First-principles data

| crystal | space group | system | method | remark | volume [Å³/atom] | experiment |
|---|---|---|---|---|---|---|
| ScAuCu | P4/mmm | - | PET-MAD-S 1.6 (machine-learned potential) | - | 17 | - |
| hexagonal Ni2Ge | P6_3/mmc, hexagonal | - | optPBE-vdW | - | 12 | - |
| tetragonal RhIrSrB2 | I-4m2, tetragonal | - | PBEsol | - | 16 | - |
| tetragonal CuRu2Y3 | P4/mmm, tetragonal | - | r²SCAN | - | 20 | - |
| orthorhombic RhIrW2 | Pmm2, orthorhombic | - | HSE06 | - | 15 | - |
| tetragonal CuAg3 | I4/mmm, tetragonal | - | TM | - | 15 | - |
| monoclinic ZnN6 | P2_1/c, monoclinic | ε_[010] = +0.75%, uniaxial | r2SCAN+D3(BJ)-ATM | - | 14 | - |
| trigonal Ga6As5N | P31m, trigonal | - | r2SCAN+rVV10 | - | 20 | - |
| ZrMo2O8 | Pmn21 | +1% uniaxial strain along [001] | PET-MAD-S 1.6 (machine-learned potential) | - | 18 | unstrained ZrMo2O8 (Pmn21): volume = 17.87 Å³/atom (diffraction) |
| tetragonal AlZnBa2 | P4/mmm, tetragonal | - | PBEsol | - | 33 | - |
| RuFeO3 | Amm2 | - | r²SCAN | not the ground state; doubtful | 12 | - |
| orthorhombic AlGa3NAs3 | Amm2, orthorhombic | - | HSE06 | - | 20 | - |
| hexagonal CdZnLa | P6_3/mmc, hexagonal | - | LDA | - | 23 | - |
| monoclinic NaK2H3F6 | C2/m, monoclinic | - | r2SCAN+D4 | - | 15 | - |
| α-Li2O | - | - | r²SCAN | - | 8 | volume = 8.22 Å³/atom (diffraction) |
| hexagonal Zn2Ca2SiAs | P-6m2, hexagonal | - | PBEsol | - | 21 | - |
| tetragonal GaNi2CaSi | I4mm, tetragonal | - | HSE06 | - | 16 | - |
| trigonal Cd4S3Te | P3m1, trigonal | - | PET-OMAD-S (machine-learned potential) | - | 27 | - |
| TaCu3 | P63/mmc | - | PET-OMat-S (machine-learned potential) | - | 13 | - |
| trigonal SiP | P-3m1, trigonal | biaxial ε∥ = +1%, (0001) plane | LDA | - | 19 | unstrained SiP (Cmc21): volume = 20.64 Å³/atom (293 K, diffraction) |
| TiPdZnIn | F-43m | - | HISS+SOC | - | 16 | - |
| TiRhAl2 | I4/mmm | at 4.5 GPa | MACE-MPA-0 (machine-learned potential) | doubtful | 14 | - |
| cubic ZnHf | Pm-3m, cubic | - | PBEsol | - | 17 | - |
| LaRh3Ga2 | P6/mmm | - | PET-OMAD-S (machine-learned potential) | - | 17 | - |